* In2NP (P3m1), (0001) plane strained biaxially by -0.75%: r2SCAN lowest Γ-point phonon frequency excluding acoustic modes (imaginary reported as negative) 41.82 cm^-1
* NaPS3 (Immm): PBEsol lowest Γ-point phonon frequency excluding acoustic modes (imaginary reported as negative) -75.01 cm^-1, orientationally averaged electronic relative permittivity ε_r,∞ 4.827, long-wavelength index of refraction (isotropic average) 2.197
* CoN (F-43m), -4.5% uniaxial strain along [110]: HSE06 lowest Γ-point phonon frequency excluding acoustic modes (imaginary reported as negative) 643.5 cm^-1
* AuCu2VSe4 (P-42m): PBEsol lowest Γ-point phonon frequency excluding acoustic modes (imaginary reported as negative) 48.73 cm^-1
* AlB2-type CaSi2 (P6/mmm), at 5 GPa: BLYP lowest Γ-point phonon frequency excluding acoustic modes (imaginary reported as negative) -37.11 cm^-1
* BaIr2Cd (R-3m): PET-OMat-S (machine-learned potential) lowest Γ-point phonon frequency excluding acoustic modes (imaginary reported as negative) 29.18 cm^-1
* CMo2 (P-3m1), (10-10) plane strained biaxially by +0.75%: PBEsol lowest Γ-point phonon frequency excluding acoustic modes (imaginary reported as negative) 194.6 cm^-1
* Pb2SnSSe2 (P-3m1): PBEsol lowest Γ-point phonon frequency excluding acoustic modes (imaginary reported as negative) 47.28 cm^-1
* Si5C (P3m1), (0001) plane strained biaxially by -0.8%: r2SCAN lowest Γ-point phonon frequency excluding acoustic modes (imaginary reported as negative) 108.9 cm^-1
* Co3Al2Ge (Cmmm): PET-OMat-S (machine-learned potential) lowest Γ-point phonon frequency excluding acoustic modes (imaginary reported as negative) 135.9 cm^-1
* CdAs2 (I4122), uniaxial strain ε = -1.5% along [110]: HSE06 lowest Γ-point phonon frequency excluding acoustic modes (imaginary reported as negative) 52.90 cm^-1
* SnPbGe3Si3 (Pm), +1.6% biaxial strain in the (001) plane: PBEsol lowest Γ-point phonon frequency excluding acoustic modes (imaginary reported as negative) 38.59 cm^-1
* GaNbO4 (F-43m): MACE-MPA-0 (machine-learned potential) lowest Γ-point phonon frequency excluding acoustic modes (imaginary reported as negative) -34.62 cm^-1
* GaGeP (P3m1), +1.5% shear, axes [0001] and [11-20]: r2SCAN lowest Γ-point phonon frequency excluding acoustic modes (imaginary reported as negative) 66.30 cm^-1
* Sr2FeO2F2 (I4/mmm): HSE03 lowest Γ-point phonon frequency excluding acoustic modes (imaginary reported as negative) 118.6 cm^-1
* Zr3C2N (I4/mmm): PBEsol lowest Γ-point phonon frequency excluding acoustic modes (imaginary reported as negative) 185.7 cm^-1, phonon resistivity ρ_ph perpendicular to c at T = 300 K 14.96 μΩ cm, c-axis electron-phonon resistivity at 300 K 14.53 μΩ cm, λ 0.393, mean free path l_e of conduction electrons at 300 K 9.995 nm
* antifluorite Li2Te (Fm-3m), (001) plane strained biaxially by -1%: PBEsol+D3(BJ) lowest Γ-point phonon frequency excluding acoustic modes (imaginary reported as negative) 297.5 cm^-1
* MgZn2O3 (I-4m2), at 15 GPa: PBEsol lowest Γ-point phonon frequency excluding acoustic modes (imaginary reported as negative) 106.1 cm^-1
* SnCd3SeTe3 (R3m): PET-OMAD-S (machine-learned potential) lowest Γ-point phonon frequency excluding acoustic modes (imaginary reported as negative) 27.88 cm^-1
* InGaAl2P2Sb2 (P2): HSE06 lowest Γ-point phonon frequency excluding acoustic modes (imaginary reported as negative) 62.13 cm^-1
* Sr4Pt (P2/m), with the lattice vectors of Ba4Pt: PET-OMat-S (machine-learned potential) lowest Γ-point phonon frequency excluding acoustic modes (imaginary reported as negative) 26.45 cm^-1
* HfPt2Au (I4/mmm), (001) plane strained biaxially by +0.5%: r2SCAN lowest Γ-point phonon frequency excluding acoustic modes (imaginary reported as negative) 108.7 cm^-1
* Na2SnGeBr6 (R3): PBEsol lowest Γ-point phonon frequency excluding acoustic modes (imaginary reported as negative) 37.92 cm^-1
* GaAlBAs3 (P3m1), at 10 GPa: r2SCAN lowest Γ-point phonon frequency excluding acoustic modes (imaginary reported as negative) 54.65 cm^-1
* CaP2 (P21/m): MACE-MPA-0 (machine-learned potential) lowest Γ-point phonon frequency excluding acoustic modes (imaginary reported as negative) 103.0 cm^-1
* CaF2 (Fm-3m), uniaxial strain ε = +2% along [110]: PBEsol lowest Γ-point phonon frequency excluding acoustic modes (imaginary reported as negative) 228.4 cm^-1, orientationally averaged electronic relative permittivity ε_r,∞ 2.319, long-wavelength index of refraction (isotropic average) 1.523; vs observed: unstrained CaF2 (Fm-3m): refractive index 1.41 (3-5 um infrared band); unstrained CaF2 (fluorite, Fm-3m): electronic permittivity 2.05 (300 K, FT-IR reflectivity and transmittance with Lorentz fit)
* AgCuGa2O4 (P-6m2), (0001) plane strained biaxially by -1.2%: PBEsol lowest Γ-point phonon frequency excluding acoustic modes (imaginary reported as negative) 44.95 cm^-1
* Zn2SeTe (P3m1): PBEsol lowest Γ-point phonon frequency excluding acoustic modes (imaginary reported as negative) 27.74 cm^-1
* Pd2Cu (I4/mmm): EAM (force field) lowest Γ-point phonon frequency excluding acoustic modes (imaginary reported as negative) 118.0 cm^-1
* Li2CdGeSe2Te2 (Fmm2), (010) plane strained biaxially by +2%: PBEsol lowest Γ-point phonon frequency excluding acoustic modes (imaginary reported as negative) 38.99 cm^-1
* PdIn (Pm-3m), uniaxial strain ε = +2.25% along [111]: PBEsol lowest Γ-point phonon frequency excluding acoustic modes (imaginary reported as negative) 125.2 cm^-1
* LuNi4Ga (F-43m): HSE12s lowest Γ-point phonon frequency excluding acoustic modes (imaginary reported as negative) 96.39 cm^-1